TiMoPd [P4/nmm] by HSE06 => volume 15.4 Å³/atom
PbHgZnS3 [C2] by PBEsol => volume 22.2 Å³/atom
Zn6S2SeTe3 [Cm] by OFR2 => volume 23.8 Å³/atom
Ca3Sb2P [P6_3] by LDA => volume 27.8 Å³/atom
Ta2Ru5Co [P4/mmm] by PBEsol => volume 13.9 Å³/atom
AuCuSi [F-43m] by r²SCAN+rVV10+SOC => volume 15.5 Å³/atom
Sn3PbSi2 [I-4m2] by r²SCAN+rVV10 => volume 30.4 Å³/atom
EuRhAl4Si2 [P4/mmm] by MACE-MPA-0 (machine-learned potential) => volume 18.0 Å³/atom; vs experiment: volume 18.07 Å³/atom (295 K, diffraction)
Ag4CoIr3Te8 [R-3m] by r²SCAN => volume 27.1 Å³/atom
Al3B2P4As [Cm] by PBEsol => volume 16.9 Å³/atom
Ag2PbBr4 [C2/m] by MACE-MPA-0 (machine-learned potential) => volume 35.1 Å³/atom
CsRbAg6Se4 [Cm] by PBEsol => volume 24.5 Å³/atom
ZrSn3S8 [Cm] by r²SCAN+D3(BJ) => volume 23.1 Å³/atom
L12 CoNi3 [Pm-3m] by r²SCAN => volume 10.6 Å³/atom
K2PbSSe [P2_1/m] by PBEsol => volume 35.5 Å³/atom
Ti4Mo2CoNi [I4/mmm] by PBEsol => volume 14.1 Å³/atom
LiRhSe2 [P-3m1] by PET-MAD-S 1.6 (machine-learned potential) => volume 17.8 Å³/atom
SrAg2GaSi [I4mm] by PBEsol => volume 20.3 Å³/atom
monoclinic InNbO4 by MACE-MPA-0 (machine-learned potential) => volume 12.6 Å³/atom; vs experiment: volume 11.96 Å³/atom (diffraction)
Ca4Al2N [I4_1/amd] by PBEsol => volume 23.3 Å³/atom
U4Ir4TlIn [P4/m] by PET-OMat-S (machine-learned potential) => volume 21.0 Å³/atom
Cs2MoOBr5 [I4mm] by r²SCAN => volume 34.7 Å³/atom
FeNi5W2 [I4/mmm] by PBEsol => volume 11.5 Å³/atom
ScPdSi [P-6m2] by PBEsol => volume 16.2 Å³/atom